DFT-r2SCAN run on Ba3O2S (P-3m1, No. 164) (remark: without LO-TO splitting) finished: highest zone-center phonon = 355 cm⁻¹
DFT-r2SCAN run on Ca3AsBr3 (Pm-3m, No. 221) (remark: without LO-TO splitting) finished: highest zone-center phonon = 196 cm⁻¹
DFT (LDA) run on ZrTaHf2 (Fm-3m, No. 225) finished: density of states within about 0.2 eV of the Fermi level = 1.669 states/eV per atom, mean Fermi velocity = 4.074 10⁵ m/s
DFT-PBEsol run on ZnMoO4 (P2_1/c, No. 14), -0.5% biaxial strain in the (001) plane (remark: doubtful: the cell may not be fully relaxed) finished: volume = 26.0 Å³ per atom; vs experimental value: unstrained ZnMoO4 (P-1): volume = 14.27 Å³/atom (diffraction)